Calculated properties

RuNiAl12 (space group Amm2, no. 38), Vac(Al) (q = 0) (next to 9 Al and 2 Ni), 28-atom supercell, referenced to the pure elements / r2SCAN-L (remark: doubtful: it includes the strain energy of another functional's geometry) / E_f 0.1 eV
HgZn2STeSe (space group Cm, no. 8) / MACE-MPA-0 (machine-learned potential) / polycrystalline transverse sound velocity 1.626 km s⁻¹ / elastic Debye temperature θD 182.1 K
SnGe5 (space group P21/m, no. 11), Si(Sn), 1 out of 8 / r²SCAN / substitution energy -0.1 eV
Hf4Zr3ScAl12 (space group P1, no. 1) / vdW-DF3-opt2 (remark: doubtful: it includes the strain energy of another functional's geometry) / energy of mixing ΔE_mix (reference states: HfZrAl3 and HfScAl3, both in space group C2) 3.383 meV per atom
MgAuSb (space group F-43m, no. 216) / SevenNet-l3i5 (machine-learned potential) / formation energy from the elements -0.4 eV per atom
PtSn4 (space group P4/nbm, no. 125), (101) surface plane, thickness t = 8.5 Å / LDA / calculated energy band gap 0.0 eV; vs experiment: bulk PtSn4 (orthorhombic PtSn4 type, Ccce): band gap 0 eV (metallic, no gap)
ordered LaPSe0.875S0.125 (space group Pm, no. 6) / PBE0 / calculated energy band gap 1.5 eV
CaO3 (space group Aea2, no. 41), (100) surface plane, thickness t = 11.3 Å / MACE-MPA-0 (machine-learned potential) / surface energy per unit area 0.5 J/m2
ordered Cd0.2Zn0.8S0.4Te0.6 (space group Cm, no. 8) / HSE06 / shortest interatomic distance d_min 2.347 Å
BaPtSnGe2 (space group I4mm, no. 107), Ag(Pt), 1 out of 5 / PBEsol / substitution energy 1.4 eV
Mg9Si5 (space group P63/m, no. 176) / HSEsol / electronic density of states near the Fermi level (within about 0.4 eV) 0.046 states/eV per atom
Sc2CuS, (110) film, about 10 Å thick (on the ordered crystal's own axes), with Lu for the outermost Sc / BEEF-vdW / work function 3.2 eV
Ni2SeS3 (space group P-3m1), sheet, 1 layer / HISS / calculated energy band gap 0.9 eV
Y2CuGa (space group P4/mmm, no. 123), Sn(Ga), 1 out of 8 / BEEF-vdW (remark: doubtful: it includes the strain energy of another functional's geometry) / substitution energy 0.0 eV
TiNi6Ge (space group P4/mmm, no. 123), Ge(Ti) (q = 0), 32-atom supercell, referenced to the pure elements / MS-B86bl (remark: doubtful: it includes the strain energy of another functional's geometry) / E_f 0.8 eV
CeSnBi2 (space group C2/m, no. 12) / PBEsol / lattice constant a 6.892 Å / b lattice parameter 6.919 Å / c 4.606 Å / density 10.23 g/cc / average distance from each atom to its closest neighbor 3.353 Å / average bond length from Ce to its 12 closest atoms 3.389 Å